DFT results

At the MACE-MPA-0 (machine-learned potential) level, C2 Si1 Ta1 in P63mc shows an elastic constant C44 of 39.09 GPa.

According to PBE+rVV10L, Ca1 Cd1 Li4 Si2 in R-3m has an energy of formation of -0.21 eV/atom.

According to MACE-MPA-0 (machine-learned potential), chalcopyrite CGSe ((001) in-plane biaxial strain of -1.2%) has an energy relative to the unstrained cell of 1.441 meV/atom and a mean in-plane stress, positive in tension of -0.854 GPa.

At the GGA-PBEsol level, Hf2 N3 Nb1 in I4/mmm (+1.2% uniaxial strain parallel to [001]) shows a density of states within about 0.2 eV of the Fermi level of 0.342 states/eV per atom, an energy relative to the unstrained cell of 2.715 meV/atom and a uniaxial stress, positive in tension of 6.457 GPa.

At the r²SCAN level, Cd3 Ta1 in Pm-3m ((001) in-plane biaxial strain of +1%) shows a density of 11.01 g/cm³, a mean distance to the nearest neighbour of 3.013 Å, a shortest distance from Cd to its first shell of neighbours of 3.013 Å, a longest distance from Cd to its first shell of neighbours of 3.045 Å and a strain normal to the (001) plane of -1.152 %.

At the SevenNet-l3i5 (machine-learned potential) level, Cs2Nb2I3Br3 in Amm2 (-0.5% biaxial strain in the (001) plane) (remark: without LO-TO splitting) shows a top optical phonon of 289 cm-1.

According to LDA, Br1 P1 Sc2 in Fmmm (under 3 GPa) has a computed band gap of 0.00 eV.

According to GGA-PBEsol, As1 Ga2 In1 P2 in Imm2 (under uniaxial strain of -2.4% in the [100] direction, other dimensions fixed) has a mean distance to the nearest neighbour of 2.392 Å, a shortest distance from In to its first shell of neighbours of 2.533 Å and a longest distance from In to its first shell of neighbours of 2.567 Å.

At the GGA-PBEsol level, cubic barium calcium tungsten oxide shows a volume of 14.8 Å³/atom. In the lab, Ba2CaWO6 (I4/m) shows a volume of 14.76 Å³/atom (diffraction).

According to PET-OMAD-S (machine-learned potential), B2 W0.5Mo0.5 (-4.5% uniaxial strain parallel to [111]) has an energy relative to the unstrained cell of 31.89 meV/atom and a uniaxial stress, positive in tension of -15.83 GPa.

At the GGA-PBEsol level, As1 Ca1 I1 Mg1 in Pmm2 ((001) in-plane biaxial strain of +3%) shows a longest distance from Ca to its first shell of neighbours of 3.129 Å and a strain normal to the (001) plane of -4.475 %.

According to PET-OMAD-S (machine-learned potential), In4PAs2Sb in I-42m has a volume of 28.9 Å³/atom.